Computed values

At the r²SCAN+U level, rutile MgF₂ shows a calculated Eg of 8.1 eV. In experiments on it, the band gap is 12.4 eV (reflectance).